Simulation summary

formula, space group, case, theory, remark, result, measured
USeS, Pnma, -, r2SCAN, the magnetic order is undecided, largest atomic moment 1.93 μB; magnetisation 0.35 T; size of the spin polarisation at Fermi level 97 %; lead of parallel spins over the best other order 3 meV per magnetic atom, saturation moment per atom 0.5 μB (magnetisation)
TmMg2, Cmcm, -, r2SCAN, -, volume 25.1 Å³ per atom, -
AgSnF6, P-1, start: r²SCAN, DFT (r2SCAN), -, band gap of the r2SCAN run from which G0W0 starts 1.02 eV, -
MnTi2O6, Pnnm, -, r2SCAN+U, -, net moment 0.00 μB per atom, -